Simulation summary

MEAM (force field) predicts that Fe1 Mn1 Ni6 (space group P4/mmm) has a cell volume per atom of 11.3 Å3/atom.
GGA-PBEsol gives Na6CTe (space group P-6m2) an a of 5.040 Å, a c of 9.095 Å, a calculated density of 2.304 g/cm³ and a mean distance to the closest neighbouring atom of 2.692 Å.
HSE06@PBE gives Al1 As6 Ga5 (space group Cm) a theoretical band gap of 1.02 eV.
GGA-PBEsol predicts that RhCu2 (space group P-3m1) (remark: doubtful) has a mean magnitude of the group velocity on the Fermi surface of 3.711 10⁵ m/s.
LDA predicts that CaF2-type NiSi₂ ([001], [110] shear strain component = +1.5%) (remark: without LO-TO splitting) has a maximum zone-center phonon frequency (no LO-TO splitting) of 341 cm⁻¹.
MACE-MPA-0 (machine-learned potential) predicts that Co3 Fe3 Pt1 W1 (space group P4̄m2) has a cell volume per atom of 12.3 Å3/atom.
PET-OMAD-S (machine-learned potential) gives Cs2 Te3 (space group Cmc2₁) ([100], [010] shear strain component = +2.25%) a strain-induced change in total energy of 0.477 meV/atom and a shearing stress of 0.164 GPa.
SevenNet-l3i5 (machine-learned potential) predicts that Li2 Nb1 S6 Ta1 (space group R3̄) (remark: without LO-TO splitting) has a maximum zone-center phonon frequency (no LO-TO splitting) of 429 cm⁻¹.
PBE+D3(BJ) gives Ge1 O6 Si2 (space group C222) (under biaxial strain of +1% in the (010) plane) a strain-induced change in total energy of 1.546 meV/atom and a mean in-plane normal stress in the tension-positive convention of 1.705 GPa.
r2SCAN0 predicts that ordered WSe₁.₂₅Te₀.₇₅ (space group Cm) (under biaxial strain of +1.6% in the (100) plane) has a theoretical band gap of 1.67 eV.
GGA-PBEsol gives Li2FeO3 (space group C2/m) (+1% biaxial strain in the (001) plane) an a of 4.912 Å, a lattice parameter b of 8.500 Å, a c of 4.937 Å, a calculated density of 4.030 g/cm³, a mean distance to the closest neighbouring atom of 1.927 Å and a shortest Li–neighbor distance in the first coordination shell of 1.981 Å.
HSE06@PBE predicts that Ge3SiO8 (space group Cmmm) (+1% biaxial strain in the (001) plane) has a theoretical band gap of 4.04 eV.
Stillinger-Weber (force field) predicts that Cd3SeTe2 (space group Cm) (Cm order with 44% unlike pairs) has an E − E(Cm order, 39% unlike pairs) of 1.835 meV/atom.
GGA-PBEsol predicts that Ba2 O6 Sn1 Ta1 (space group P4/mmm) (under biaxial strain of +1.5% in the (001) plane) (remark: doubtful) has a strain-induced change in total energy of 6.790 meV/atom.
LDA predicts that AsB3O6 (space group C2) (+1% uniaxial strain along [001]) has a cell volume per atom of 10.4 Å3/atom.
LDA gives B1 N1 (space group Fmm2) (P = 4 GPa) (remark: without LO-TO splitting) a maximum zone-center phonon frequency (no LO-TO splitting) of 1413 cm⁻¹. In experiments on B1 N1 (hexagonal, AA' stacking, P63/mmc) at ambient pressure, the highest zone-centre phonon is 1367 cm⁻¹ (infrared spectroscopy).